Calculated properties

compound & symmetry & system & method & remark & volume [Å^3/atom] & observed \\
\hline
BaNiO2 & Cmcm & - & PET-OMat-S (machine-learned potential) & - & 16 & volume 15.58 Å³/atom (diffraction) \\
fluorite-type PtSn2 & - & (111) biaxial strain, ε = +2% & OFR2 & - & 23 & unstrained PtSn2 (Fm-3m): volume 22.19 Å³/atom (diffraction) \\
MgTl2SiTe4 & I-42m & +1.5% [100] uniaxial strain & r2SCAN & - & 33 & - \\
Ta2O5 & C2/m & (100) biaxial strain, ε = -1% & SevenNet-0 (machine-learned potential) & doubtful: it relaxed to a cell whose proportions differ from the given one's by over 8% & 19 & unstrained Ta2O5 (Pmmm): volume 12.73 Å³/atom (diffraction) \\
Cd2MgZn3Se6 & P1 & - & r²SCAN+D3(BJ) & - & 25 & - \\
MgSc2SiN4 & I-42m & - & r²SCAN+D3(BJ)-ATM & - & 12 & - \\
Cs2MgC2O6 & R-3m & - & r2SCAN & doubtful: it relaxed to a cell whose proportions differ from the given one's by over 8% & 16 & - \\
Cd3SSe2 & P3m1 & - & Stillinger-Weber (force field) & - & 27 & - \\
LaZnSi & P63/mmc & - & r2SCAN & - & 23 & - \\
CuO & I41/a & - & r2SCAN & - & 10 & CuO (C2/c): volume 10.11 Å³/atom (diffraction) \\
HfTaSi & P4/nmm & - & TM & - & 17 & - \\
RuCoNi2Si8 & P4/mmm & - & LDA & - & 13 & - \\
Ti8Mo2NiPd & I4/mmm & - & PBEsol & - & 15 & - \\
Ru2NiGa & P4/mmm & - & PET-OMat-S (machine-learned potential) & - & 13 & - \\
Al4As3Bi & P-43m & - & PET-OMAD-S (machine-learned potential) & - & 25 & - \\
Nb3Ru & Immm & - & LDA & - & 16 & - \\
orthorhombic NiSi & Pnma & (001) biaxial strain, ε = +4.5% & LDA & - & 12 & unstrained NiSi (Pnma): volume 12.09 Å³/atom (diffraction) \\
Mg5S4Te & I-4m2 & - & PBEsol & - & 24 & - \\
HfPd2P2 & P-3m1 & - & HSEsol & - & 16 & - \\
Ba2IrNiO6 & Fm-3m & - & HSE06 & - & 13 & - \\
Mg3Si2 & P4/mbm & - & r2SCAN & - & 19 & - \\
CaLaNi2Si4 & Amm2 & (100) biaxial strain, ε = +3% & PBEsol & - & 18 & - \\
GaSbO4 & F-43m & - & r²SCAN+D3(BJ) & - & 25 & - \\
Li2InCl3 & P-4m2 & at 4 GPa & BEEF-vdW & - & 21 & - \\